First-principles data

Formula	Space group	Case	Method	Computed band gap [eV]	observed
Cu1 Ga2 Ir1	P4/mmm	cell parameters taken from IrCuAl$_2$	WC	0.00	-
half-Heusler YNiSb	-	-	DFT-PBEsol	0.29	-
ordered Si$_{0.5}$Ge$_{0.5}$	Pmma	-	DFT-HSE06	0.96	Si0.5Ge0.5 (alloy, amorphous): optical gap = 1.43 eV (film, hydrogenated a-Si,Ge:H, about 50 at.% Ge, magnetron sputtered, Tauc plot)
In1 Sb1 Zn1	P4/nmm	-	DFT-r2SCAN	0.00	-
Ti$_2$AlN MAX phase	-	under 5 GPa pressure	DFT-PBE	0.00	Ti2AlN (MAX phase, P63/mmc) at ambient pressure: band gap = 0 eV (a metal, no gap)
B1 MgS	-	-	GW (G0W0 from PBE)	4.20	-
B1 Ga3 P4	P$\bar{4}$3m	-	DFT-PBE	1.08	-
Sb2 Ta1	I4/mcm	-	DFT-r2SCAN	0.00	Sb2 Ta1 (C2/m): band gap = 0 eV (a metal, no gap)
cubic KTaO$_3$	-	-	GW (G0W0 from PBE)	3.27	band gap = 3.6 eV (perovskite)
PtS	P42/mmc	at 4 GPa	GW (G0W0 from PBE)	1.06	PtS (P42/mmc) at ambient pressure: optical gap = 0.8 eV (298 K)
perovskite cesium cadmium fluoride	-	+1% biaxial strain in the (001) plane	HSE06@PBE	5.20	-
MoWC	Pmn21	-	revPBE	0.00	-
B6 Hf1 Y2	R$\bar{3}$m	-	DFT-PBEsol	0.00	-
3C-SiC	F-43m	+2% uniaxial strain along [001], other dimensions held	DFT-PBEsol	1.16	unstrained SiC (F-43m): band gap = 2.3 eV
Mo2 Ta1 Ti1	Fm$\bar{3}$m	-	WC	0.00	-
B1 RbCl	-	-	GW (G0W0 from PBE)	7.87	band gap = 8.2 eV (rocksalt, 80 K, direct, Γ15(3/2)-Γ1 interband threshold, optical absorption)